DFT results

Calculations on TaVS5 in No. 107 with GGA-PBE yield a V/N of 31.9 Å^3/atom.

Calculations on TaSi7C8 in R3m with PET-OMat-S (machine-learned potential) yield an enthalpy of formation of -0.17 eV/atom.

Calculations on ordered Mg0.5Zn0.5O in No. 160 with r²SCAN (remark: doubtful: it includes the strain energy of another functional's geometry) yield an enthalpy of formation of -2.27 eV/atom.

With rigid-ion Morse (force field), we obtain for ordered Zr0.5Ti0.5O2 in No. 51 ((001) biaxial strain, ε = -3%) an elastic strain energy of 29.40 meV atom⁻¹ and a half-trace of the in-plane stress tensor (compression negative) of -12.21 GPa.

Calculations on RbZn4As3 in No. 123 (uniaxially strained by +1.6% along [110]) with GGA-PBEsol yield a V/N of 21.9 Å^3/atom. Experiment gives unstrained RbZn4As3 (P4/mmm) a volume of 22.52 Å³/atom (200 K, diffraction).

With GGA-PBEsol, we obtain for a 2D form of GeSSe (strained -0.8% along both in-plane axes) (remark: doubtful) a work function of 5.43 eV.

Calculations on tetradymite-type Sb2SeTe2 in R-3m (+1.6% biaxial strain in the (0001) plane) with rev-vdW-DF2 (remark: without LO-TO splitting) yield an ω_max(Γ) of 168 cm^-1. As measured, unstrained Sb2SeTe2 (rhombohedral tetradymite-type, R-3m) has a highest zone-centre phonon of 168 cm⁻¹ (300 K, polarised micro-Raman).

Calculations on YC3O6H3 in R3m (on the lattice of NdC3O6H3) with HSE yield a calculated minimum direct band gap of 5.825 eV.